Calculated properties

Within PBEsol, the (100) AlBP2 surface in C2/m (11.8 Å thick film) is found to have a surface energy of 0.8 J/m^2.
Within r2SCAN, a Ba atom occupying a La lattice site in LaN3O6 in R3m (substituted fraction x = 1/5) is found to have a calculated maximum gap around the Fermi energy of 2.620 eV and a calculated HOMO-LUMO gap of 0.000 eV.
Within LDA, the (11-20) N-phase NaNbO3 surface (5.4 Å thick film) is found to have a mean distance to the closest neighbouring atom of 1.951 Å, a z_max − z_min of the slab's atomic positions of 4.121 Å and a minimum nearest-neighbour distance of 1.776 Å.
Within PBE, NbTiCN in I-4m2 (remark: doubtful: it includes the strain energy of another functional's geometry) is found to have a mixing energy relative to NbTiN2 and NbTiC2 in the P4/mmm structure of -33.50 meV atom⁻¹.
Within PBEsol, MgCd2ZnS4 in Amm2 is found to have a volume per atom of 24 Å³ per atom.
indium gallium phosphide (In3GaP4) in P-43m was studied in GLLB-SC, where its calculated band gap Eg equals 1.7 eV. Measurements on In0.75Ga0.25P (P63mc) find a band gap of 1.6 eV (nanostructure, 10 K, photoluminescence assigned to band-to-band emission).
Within optB86b-vdW, a (110) slab of indium phosphide (InP) (4.2 Å thick film) is found to have a VBM depth below vacuum of 5.5 eV. Experimentally, it has an ionisation energy of 5.69 eV (zincblende, (110) face, 300 K, photoemission).
Within PBEsol, a neutral Al-on-As antisite in Al3AsSb2 in Cm (30-atom cell, from the pure elements) (remark: doubtful) is found to have a defect formation enthalpy ΔHf of 3.0 eV.
A neutral vacant Te site (next to 1 Hf and 2 Pt) in a sheet of HfPtSe2Te2 (periodic cell with 36 atoms) was studied in PBEsol, where its N(E) within ~0.4 eV of EF equals 0.231 states/eV per atom.
Within PBEsol, a (010) slab of lithium cobalt gallium oxide (LiCo2GaO4) in C2/m (4.2 Å thick film) is found to have a surface energy of 1.4 J/m^2.
La2Pt4Ga3Al3 in P6/mmm was studied in PET-MAD-S 1.6 (machine-learned potential), where its single-crystal elastic constant C44 equals 46.10 GPa and its highest phonon frequency at q = 0 for the cell used in the calculation equals 399.2 cm⁻¹.
A neutral Si vacancy (site 2 of 2) in GeSi3O8 in C2 (24-atom cell) was studied in r2SCAN, where its cell spin magnetic moment equals 4 Bohr magnetons.